First-principles data

1. Nb2Cr3Mn (space group R-3m): r2SCAN meta-GGA normalized volume derivative of the magnetic moment, (V/M)(dM/dV) 5.84, incompressibility K 151 GPa
2. ZrMn6Si6 (space group P6/mmm): r2SCAN meta-GGA normalized volume derivative of the magnetic moment, (V/M)(dM/dV) 1.11, incompressibility K 173 GPa
3. Y2Ru3Al (space group R-3m): r2SCAN meta-GGA normalized volume derivative of the magnetic moment, (V/M)(dM/dV) 2.07, incompressibility K 141 GPa
4. CaCrNiP2 (space group I-4m2): r2SCAN meta-GGA normalized volume derivative of the magnetic moment, (V/M)(dM/dV) 1.30, incompressibility K 69.9 GPa
5. CeIrIn5 (space group P4/mmm): r2SCAN meta-GGA normalized volume derivative of the magnetic moment, (V/M)(dM/dV) 0.70, incompressibility K 78.1 GPa [expt.: bulk modulus = 87.6 GPa (tetragonal HoCoGa5 type, powder, 295 K, high-pressure x-ray diffraction)]
6. CaLaSi2 (space group Pmc2_1): r2SCAN meta-GGA normalized volume derivative of the magnetic moment, (V/M)(dM/dV) 0.28, incompressibility K 64.6 GPa
7. Ti4MoAu3 (space group P4/mmm): r2SCAN meta-GGA normalized volume derivative of the magnetic moment, (V/M)(dM/dV) 1.37, incompressibility K 151 GPa
8. TiFeP (space group P-62m): r2SCAN meta-GGA normalized volume derivative of the magnetic moment, (V/M)(dM/dV) 1.93, incompressibility K 185 GPa
9. rock salt europium(II) selenide: r²SCAN+rVV10 normalized volume derivative of the magnetic moment, (V/M)(dM/dV) 0.01, incompressibility K 49.0 GPa [expt.: bulk modulus = 52 GPa (high-pressure compression)]
10. Ti3Cu3N (space group Fd-3m): r2SCAN meta-GGA normalized volume derivative of the magnetic moment, (V/M)(dM/dV) 7.64, incompressibility K 176 GPa
11. Nb3Te4 (space group C2/m): r2SCAN meta-GGA normalized volume derivative of the magnetic moment, (V/M)(dM/dV) 1.87, incompressibility K 68.0 GPa [expt.: Nb3Te4 (P63/m): bulk modulus = 70 GPa (synchrotron powder X-ray diffraction in a diamond anvil cell)]
12. MgFe6Ge6 (space group P6/mmm): r2SCAN meta-GGA normalized volume derivative of the magnetic moment, (V/M)(dM/dV) 0.90, incompressibility K 126 GPa
13. YFe2SiC (space group Cmcm): r2SCAN meta-GGA normalized volume derivative of the magnetic moment, (V/M)(dM/dV) 1.67, incompressibility K 141 GPa
14. La6P5 (space group C2/m): r²SCAN+rVV10 normalized volume derivative of the magnetic moment, (V/M)(dM/dV) -0.14, incompressibility K 62.1 GPa
15. V2RuRh3 (space group P2/m): r2SCAN meta-GGA normalized volume derivative of the magnetic moment, (V/M)(dM/dV) 4.87, incompressibility K 260 GPa
16. Sc5Si2Te (space group I4/mcm): r2SCAN meta-GGA normalized volume derivative of the magnetic moment, (V/M)(dM/dV) 0.12, incompressibility K 82.2 GPa
17. Mo2Co3Rh3 (space group Pm): r2SCAN meta-GGA normalized volume derivative of the magnetic moment, (V/M)(dM/dV) 1.82, incompressibility K 248 GPa
18. ZrFeCo (space group Imma): r2SCAN meta-GGA normalized volume derivative of the magnetic moment, (V/M)(dM/dV) 1.38, incompressibility K 147 GPa
19. BaMn4O8 (space group I4/m): r²SCAN+U normalized volume derivative of the magnetic moment, (V/M)(dM/dV) 0.45, incompressibility K 166 GPa
20. Ni2PdSe4 (space group Fd-3m): r2SCAN meta-GGA normalized volume derivative of the magnetic moment, (V/M)(dM/dV) 8.15, incompressibility K 99.1 GPa
21. Ba2ZnGaN (space group P2_1/m): r²SCAN+rVV10 normalized volume derivative of the magnetic moment, (V/M)(dM/dV) 0.38, incompressibility K 37.9 GPa
22. CaLa9Sn2 (space group P4/mmm): r2SCAN meta-GGA normalized volume derivative of the magnetic moment, (V/M)(dM/dV) 5.34, incompressibility K 31.6 GPa
23. Zr2Mo3Mn (space group R-3m): r2SCAN meta-GGA normalized volume derivative of the magnetic moment, (V/M)(dM/dV) 1.54, incompressibility K 166 GPa
24. ScMnNiP2 (space group I-4m2): r2SCAN meta-GGA normalized volume derivative of the magnetic moment, (V/M)(dM/dV) 1.41, incompressibility K 133 GPa